DFT results

crystal, symmetry, system, theory, remark, result, experiment
Zr₂PdNi₃In₂, P-4m2, -, WC, -, electronic density of states near the Fermi level (within about 0.2 eV) 0.757 states/eV per atom, -
W₃Mn, Fm-3m, -, r2SCAN, -, electronic density of states near the Fermi level (within about 0.2 eV) 0.656 states/eV per atom; electron spin polarization in an energy window around E_F 46.70 %; highest spin moment of any atom 2.772 Bohr magnetons, -
Ni₅Al₂, R-3m, -, r2SCAN, -, electronic density of states near the Fermi level (within about 0.2 eV) 0.579 states/eV per atom, -
Zr2Mo2CN, P2/m, -, HSEsol, -, electronic density of states near the Fermi level (within about 0.2 eV) 0.333 states/eV per atom, -
WC-type MoN, P-6m2, -, PBEsol, -, electronic density of states near the Fermi level (within about 0.2 eV) 0.532 states/eV per atom; average Fermi velocity 6.422 10⁵ m/s; Hill-averaged shear modulus G_H 186.3 GPa; Hill Young's modulus E_H 480.1 GPa; C11 651.0 GPa; C12 192.5 GPa, MoN (P63mc): shear modulus = 190 GPa (ultrasonic sound velocities)
Mo₃N, R-3c, -, HISS, -, electronic density of states near the Fermi level (within about 0.2 eV) 0.493 states/eV per atom, -
VNi₃, I4/mmm, on the lattice of TaNi3, PBEsol, "doubtful: the average over energy may be far from the value at the Fermi level itself, and can even change the other way", electronic density of states near the Fermi level (within about 0.2 eV) 0.761 states/eV per atom, -
ZrMoSe3Te, P3m1, -, r²SCAN+rVV10, -, electronic density of states near the Fermi level (within about 0.2 eV) 0.339 states/eV per atom, -
PtRu₃, Pm-3m, -, TPSS, -, electronic density of states near the Fermi level (within about 0.2 eV) 1.016 states/eV per atom; average Fermi velocity 6.031 10⁵ m/s, -
CrMnAl, I4mm, -, WC, -, electronic density of states near the Fermi level (within about 0.2 eV) 0.516 states/eV per atom; average Fermi velocity 3.247 10⁵ m/s, -
W₂GaC, R3m, +1.2% biaxial strain in the (0001) plane, vdW-DF-cx, -, electronic density of states near the Fermi level (within about 0.2 eV) 0.596 states/eV per atom; average Fermi velocity 4.843 10⁵ m/s, -
1T-ZrTe₂, -, -, r²SCAN+D3(BJ), -, electronic density of states near the Fermi level (within about 0.2 eV) 0.217 states/eV per atom; average Fermi velocity 3.923 10⁵ m/s, -
TiAl, Pm-3m, on the lattice of FeAl, HSEsol, -, electronic density of states near the Fermi level (within about 0.2 eV) 0.419 states/eV per atom; average Fermi velocity 6.124 10⁵ m/s, -
Sn₂PbSi, I-42d, -2% uniaxial strain along [110], AM05, -, electronic density of states near the Fermi level (within about 0.2 eV) 0.077 states/eV per atom, -
MgNi₂Al, Fm-3m, -, WC, -, electronic density of states near the Fermi level (within about 0.2 eV) 0.578 states/eV per atom; average Fermi velocity 5.682 10⁵ m/s, -
LaTaAs, P4/nmm, on the lattice of LaZrAs, MS-PBEl, -, electronic density of states near the Fermi level (within about 0.2 eV) 1.082 states/eV per atom, -
La₂AuAg₃, Pmm2, at 1 GPa, LDA, -, electronic density of states near the Fermi level (within about 0.2 eV) 0.834 states/eV per atom, -
Ti₃Cu, Pm-3n, on the lattice of Ti3Au, PBEsol, -, electronic density of states near the Fermi level (within about 0.2 eV) 1.332 states/eV per atom, -
ScCuPtSn, F-43m, -, r2SCAN, -, electronic density of states near the Fermi level (within about 0.2 eV) 0.329 states/eV per atom; average Fermi velocity 5.373 10⁵ m/s; directionally averaged bare plasma frequency 3.880 eV; directionally averaged resistivity–mean free path product 18.38 10⁻¹⁶ Ω m², -
Sc₂Ag₃, I4/mmm, -, r²SCAN+D3(BJ)-ATM, -, electronic density of states near the Fermi level (within about 0.2 eV) 0.597 states/eV per atom, -
TaW₂B₆, R-3m, -1.5% uniaxial strain along [11-20], PBEsol, -, electronic density of states near the Fermi level (within about 0.2 eV) 0.304 states/eV per atom; E(ε) − E(0) 3.146 meV/atom; uniaxial stress σ (positive in tension) -7.846 GPa, -
MgYSiGe2, P3m1, -, r2SCAN, -, electronic density of states near the Fermi level (within about 0.2 eV) 0.288 states/eV per atom; directionally averaged bare plasma frequency 4.265 eV; Drude plasma frequency for light polarized in the basal plane 5.179 eV; directionally averaged resistivity–mean free path product 21.98 10⁻¹⁶ Ω m²; basal-plane resistivity scaling figure of merit (ρ_0λ) 14.96 10⁻¹⁶ Ω m², -
Sn₇Sb, I-42m, -, LDA, -, electronic density of states near the Fermi level (within about 0.2 eV) 0.463 states/eV per atom, -
NbVPt₂, P4/mmm, -, LDA, -, electronic density of states near the Fermi level (within about 0.2 eV) 0.634 states/eV per atom; average Fermi velocity 5.027 10⁵ m/s, -
InAl₃N₃As, Pm, at 4 GPa, PBEsol, -, electronic density of states near the Fermi level (within about 0.2 eV) 0.072 states/eV per atom, -
Co₄Ni, Immm, +2.4% biaxial strain in the (100) plane, PBEsol, -, electronic density of states near the Fermi level (within about 0.2 eV) 1.119 states/eV per atom; electron spin polarization in an energy window around E_F -72.90 %; highest spin moment of any atom 1.728 Bohr magnetons; E(ε) − E(0) 16.59 meV/atom; average of the two in-plane principal stresses (tension taken as positive) 10.22 GPa, -
Ba2Zn3, R-3m, on the lattice of Ba2Au3, r2SCAN, -, electronic density of states near the Fermi level (within about 0.2 eV) 1.050 states/eV per atom; directionally averaged bare plasma frequency 2.648 eV; Drude plasma frequency for light polarized in the basal plane 2.818 eV; c-axis Drude plasma frequency 2.271 eV; directionally averaged resistivity–mean free path product 23.13 10⁻¹⁶ Ω m²; basal-plane resistivity scaling figure of merit (ρ_0λ) 19.86 10⁻¹⁶ Ω m², -
Al5Ga, Cmmm, on the lattice of Al5Si, r2SCAN, -, electronic density of states near the Fermi level (within about 0.2 eV) 0.351 states/eV per atom, -
W₄Mo₃, R-3m, -, WC, -, electronic density of states near the Fermi level (within about 0.2 eV) 0.512 states/eV per atom, -
Mn₃FeAl₄, P4/mmm, -, MS-B86bl, doubtful: it relaxed to a cell whose proportions differ from the given one's by over 8%, electronic density of states near the Fermi level (within about 0.2 eV) 0.466 states/eV per atom; electron spin polarization in an energy window around E_F -37.33 %; highest spin moment of any atom 2.586 Bohr magnetons, -
CaGa₂Si₂, P-3m1, -, r²SCAN+rVV10, -, electronic density of states near the Fermi level (within about 0.2 eV) 0.152 states/eV per atom, -
rock-salt ZrN, Fm-3m, +2.4% uniaxial strain along [001], HSE06, -, electronic density of states near the Fermi level (within about 0.2 eV) 0.284 states/eV per atom; average Fermi velocity 11.63 10⁵ m/s; E(ε) − E(0) 11.12 meV/atom; uniaxial stress σ (positive in tension) 11.40 GPa, -